- Ti2TaNbCo12 (P4/mmm): r2SCAN+rVV10 density of states within about 0.4 eV of the Fermi level 0.979 states/eV per atom
- Rb2IrO2F4 (C2/m), (110) surface, 10.3 Å film: LDA (remark: doubtful: it includes the strain energy of another functional's geometry) surface energy 0.37 J/m²
- L21 MnCo2Al: PBEsol+DMFT largest lasting moment of a d shell in the paramagnet 3.236 μB, largest instantaneous moment of a d shell 3.460 μB
- trigonal ScSiTe3 (P-31m), 2D sheet, layer count 2: rev-vdW-DF2 ionization potential 5.47 eV
- tetragonal BaRh2Zn2 (I4/mmm), (100)-oriented surface, 4.5 Å thick layer: HSE06 work function 3.42 eV
- monoclinic LiH4PCO3 (P2_1/c): HSE06+D3 lattice constant a 9.202 Å, lattice constant b 4.560 Å, lattice constant c 9.254 Å, density 1.757 g/cm³, mean distance to the nearest neighbour 1.278 Å, β of the conventional cell 96.91 ° [measured: a = 9.267, b = 4.604, c = 9.384 Å (single crystal, 85 K, single-crystal X-ray diffraction, on the paper's own axes)]
- tetragonal ordered Ga0.8Al0.2Sb (I-4m2): r2SCAN volume 29.0 Å³ per atom
- rhombohedral Sc2PBi (R-3m): HSE06 theoretical band gap 0.00 eV
- monoclinic ordered Hf0.875Ti0.125C (C2/m), Nb-on-Hf substitution (site 4 of 4), on 1 of 14 sublattice sites: PBEsol substitution energy 0.43 eV
- rhombohedral Zr3Ru4Ga (R-3m), In-on-Ga substitution, on 1 of 4 sublattice sites: PBEsol density of states within about 0.4 eV of the Fermi level 0.405 states/eV per atom
- cubic PtBiSb (P2_13), (001)-oriented surface, 6.6 Å thick layer: PBEsol surface energy 0.76 J/m²
- tetragonal NbMoO4 (I-4m2), neutral O vacancy defect (next to 1 Mo and 2 Nb), 30-atom supercell: PBEsol density of states within about 0.4 eV of the Fermi level 0.284 states/eV per atom
- InCrO3 (R-3), neutral H interstitial, 40-atom cell: PBEsol+DMFT largest lasting moment of a d shell in the paramagnet 3.867 μB, largest instantaneous moment of a d shell 3.931 μB
- wurtzite-stannite Cu2CdSiS4, Ta-on-Cu substitution, on 1 of 8 sublattice sites: HSE06 (remark: doubtful: it includes the strain energy of another functional's geometry) substitution energy 4.04 eV
- YZr2Ni9 (P4/mmm), neutral Ni vacancy (site 4 of 4), 48-atom cell, from the pure elements: r2SCAN defect formation energy 1.19 eV
- CoSb2O3Br2 (P-1), sheet, 2 layers: HISS (remark: not the ground state) mean electron mass 0.49 electron masses